Computed values

intermetallic NiAgGa4 [P4/mmm, no. 123], under uniaxial strain of -3% in the [001] direction, other dimensions fixed / PBEsol / DOS near E_F (about ±0.2 eV) 0.326 states/eV per atom / uniaxial stress σ (positive in tension) -3.699 GPa
In3Al2P5 [R3m], -2% biaxial strain in the (11-20) plane / HSE06 / calculated band gap E_g 1.62 eV [experiment: In3Al2P5 (alloy, P63mc): band gap 2.23 eV (nanostructure, 300 K, photoluminescence)]
intermetallic BaNa4Y4 [I4/mmm, no. 139] / PET-OMat-S (machine-learned potential) / lowest optical-branch frequency at the BZ center (negative for an imaginary mode) -40.63 cm-1
Rb2Sn2PBi [P3m1, no. 156] / PBEsol / elastic modulus C44 14.91 GPa / VRH Poisson's ratio 0.293 / longitudinal sound velocity v_l (polycrystalline) 2.807 km/s / transverse sound velocity v_t of the polycrystalline aggregate 1.518 km/s / elastic Debye temperature θ_D 154.0 K
strontium zirconium tin oxide Sr2ZrSnO6 [Pmm2, no. 25] / PBE0@PBE / calculated band gap E_g 5.10 eV
XeC2O4F2 [C2/m, no. 12], biaxially strained by -4.5% in the (100) plane, cell otherwise fixed / LDA / calculated band gap E_g 2.87 eV
tantalum nitride Ta4N5 [I4/m, no. 87], under biaxial strain of -3% in the (100) plane / PET-OMAD-S (machine-learned potential) / volume per atom 10.5 Å3/atom
strontium calcium hafnium antimonide SrCa3Hf4Sb8 [R-3m, no. 166], under 6 GPa pressure / r2SCAN / DOS near E_F (about ±0.4 eV) 0.193 states/eV per atom
intermetallic Ag7Ga [Fmmm, no. 69] / r2SCAN+SOC / DOS near E_F (about ±0.2 eV) 0.271 states/eV per atom
cerium platinum silicide CePtSi [I4_1md, no. 109], under 4.5 GPa pressure / r2SCAN+rVV10 / DOS near E_F (about ±0.2 eV) 1.407 states/eV per atom
intermetallic Hf6NiBi2 [P-62m, no. 189] / r2SCAN+rVV10 / DOS near E_F (about ±0.2 eV) 0.551 states/eV per atom
intermetallic Pt2HgSn4 [R-3m, no. 166] / r2SCAN+rVV10 / DOS near E_F (about ±0.2 eV) 0.328 states/eV per atom
COTe [R3m] / optB88-vdW (remark: doubtful: the differences between the cells may be largely numerical noise or rounding) / lowest optical-branch frequency at the BZ center (negative for an imaginary mode) 78.10 cm-1
intermetallic MnPt3Ni4 [P4/mmm, no. 123], under biaxial strain of +1% in the (001) plane / PBEsol (remark: not the ground state) / magnetization M 0.80 Bohr magnetons per atom
In4Al3N7 [R3m] / CAM-B3LYP+SOC / calculated band gap E_g 5.44 eV
intermetallic Au2CuSn [Fm-3m, no. 225], under 6 GPa pressure / PBEsol / volume per atom 16.5 Å3/atom
Cr6AgSe8 [R-3] / LDA / DOS near E_F (about ±0.4 eV) 0.668 states/eV per atom
Sc3Sb2Te [P-3m1, no. 164] / MACE-MPA-0 (machine-learned potential) / G_Hill 39.15 GPa / Hill-averaged Young's modulus 97.14 GPa / elastic modulus C11 111.3 GPa / elastic modulus C12 31.50 GPa / elastic modulus C13 44.36 GPa / elastic modulus C33 99.02 GPa
niobium molybdenum nitride NbMoN2 [P-3m1, no. 164] / PBEsol / volume per atom 10.2 Å3/atom
tantalum ruthenium germanide Ta2RuGe2 [P4/mbm, no. 127] / PBEsol / bulk modulus 212 GPa
intermetallic W5Sn [Cmmm, no. 65] / SOGGA / DOS near E_F (about ±0.2 eV) 0.741 states/eV per atom
Pt4Ni3 [R3], no spin / HSE06 / DOS near E_F (about ±0.4 eV) 1.127 states/eV per atom / ΔE relative to the ferromagnetic (FM) start 844.8 meV per Ni atom
nickel platinum telluride NiPtTe10 [C2/m, no. 12], under biaxial strain of +1% in the (001) plane / HSE06 / calculated band gap E_g 0.00 eV
intermetallic CrAg3 [I4/mmm, no. 139] / PBEsol / E_f 0.31 eV atom⁻¹
K6Fe2O5 [Cm] / PBEsol / largest on-site spin moment 3.179 μB
NiAg4Cu3 [C2/m] / r2SCAN / E_f 0.18 eV atom⁻¹
FeTe [P63/mmc] / PBEsol / volume per atom 17.4 Å3/atom [experiment: volume 17.67 Å³/atom (diffraction)]
ordered Ge0.625Si0.375 [P-4m2, no. 115] / r2SCAN / cell length a 3.949 Å / cell length c 11.14 Å / theoretical density 4.277 g/cm3 / ⟨d_NN⟩ 2.408 Å
intermetallic VReFe4 [F-43m, no. 216], under biaxial strain of -1% in the (001) plane / MACE-MPA-0 (machine-learned potential) / elastic strain energy 2.883 meV per atom / mean in-plane stress (negative in compression) -3.933 GPa
gold copper gallium sulfide AuCu2GaS4 [P1, no. 1] / r2SCAN / DOS near E_F (about ±0.4 eV) 0.580 states/eV per atom / relative energy vs. I-42m ordering 2.626 meV per atom
Cr2HfTaC2N2 [C2/m] / r2SCAN / E_f -0.81 eV atom⁻¹
In3Ga3Se4Te2 [Cm] / r2SCAN+D3(BJ) / volume per atom 29.1 Å3/atom